Computed values

| Crystal | Symmetry | Method | Volume [Å³ per atom] | measured |
|---|---|---|---|---|
| LaNbPO | No. 129 | r²SCAN | 19 | - |
| strontium zinc silicide Sr2Zn7Si | No. 115 | r²SCAN | 20 | - |
| intermetallic AmAu4 | No. 139 | r²SCAN | 21 | - |
| Li2HfTiPd2In2 | No. 115 | r²SCAN | 16 | - |
| intermetallic Ca3Au2Bi2 | No. 65 | r²SCAN+rVV10 | 26 | - |
| intermetallic Ca3Pd2Zn2 | No. 57 | r²SCAN | 23 | - |
| C10H10Br4Cl2N2O2U | P-1 | r²SCAN+rVV10 | 15 | volume 15.84 Å³/atom (293 K, diffraction) |
| intermetallic Ca2Ag3Ga4Sn | No. 115 | r²SCAN | 21 | - |
| B19 VPt | Pmma | r²SCAN | 14 | VPt (P4/mmm): volume 14.08 Å³/atom (diffraction) |
| Sc4NiC2Bi | No. 187 | r²SCAN | 17 | - |
| tungsten iron boride WFeB4 | No. 187 | r²SCAN | 9 | - |
| strontium yttrium chromium oxide Sr2YCr3O8 | No. 123 | r²SCAN+U | 12 | - |